First-principles data

[SevenNet-0 (machine-learned potential)] AgNiSc2 [P4/mmm]: elastic constant C44 = 21.04 GPa, ν_H = 0.385, speed of sound (longitudinal, polycrystalline) = 4.366 km/s, polycrystalline transverse sound velocity = 1.886 km/s, elastic Debye temperature θ_D = 241.1 K
[PET-OMat-S (machine-learned potential)] MoSe2Te2Zr [P3m1] (remark: doubtful: it includes the strain energy of another functional's geometry): E_form = -0.6 eV atom⁻¹
[r²SCAN] Bi2S3 [R-3c], +1.6% uniaxial strain along [0001], other dimensions held: strain energy = 1.451 meV/atom, uniaxial stress (+ tensile, − compressive) = 1.032 GPa
[HSE] Ag2CuKO2 [I4/mmm] (remark: doubtful): computed E_gap = 0.8 eV
[MACE-MPA-0 (machine-learned potential)] CdHgMn2S3Se [Pm] (remark: not the ground state): mean atomic volume = 25 Å³ per atom
[HSE] ordered CuS0.5Te0.5 [P-4m2]: electronic DOS in a window of about ±0.2 eV centered on the Fermi energy = 0.431 states/eV per atom, mean Fermi speed = 6.238 10⁵ m/s
[LDA] Ba3O9Sc2Zr [P-3m1]: electronic DOS in a window of about ±0.4 eV centered on the Fermi energy = 0.792 states/eV per atom
[PET-MAD-S 1.6 (machine-learned potential)] BaAs3 [C2/m] (remark: without LO-TO splitting): top zone-centre optical mode = 240 cm^-1
[GGA-PBEsol] Hg3SSeTe2Zn [Cm]: VRH shear modulus G = 16.05 GPa, E_VRH = 43.46 GPa, highest Γ-point phonon frequency of the simulation cell = 277.8 cm^-1, E_mix (ref. Hg4SSeTe2 and Zn4SSeTe2, both I-42m) = 2.610 meV/atom, ν_H = 0.354, speed of sound (longitudinal, polycrystalline) = 3.092 km/s
[r²SCAN] Mg3O8Si2Zn [Cm], +3% uniaxial strain along [001]: strain energy = 7.219 meV/atom, uniaxial stress (+ tensile, − compressive) = 8.641 GPa
[HSE] ilmenite-type O3TiZn: computed direct band gap = 4.888 eV; vs lab value: band gap = 3.1 eV
[GGA-PBEsol] alpha-B [R-3m], +2.25% uniaxial strain along [11-20]: mean atomic volume = 7 Å³ per atom; vs lab value: unstrained B (R-3m): volume = 7.32 Å³/atom (diffraction)
[PET-OMat-S (machine-learned potential)] La2PdRu [P4/mmm]: E_form = -0.5 eV atom⁻¹
[MACE-MPA-0 (machine-learned potential)] C2N4NbTa4Zr [Cm]: E_form = -0.8 eV atom⁻¹
[PET-OMAD-S (machine-learned potential)] TiMo2Si2C5 [R3m], +2% biaxial strain in the (0001) plane: mean atomic volume = 12 Å³ per atom
[EV93] Sr2ZnO3 [Immm] (remark: doubtful): m_h* (harmonic average over directions) = 1.080 mₑ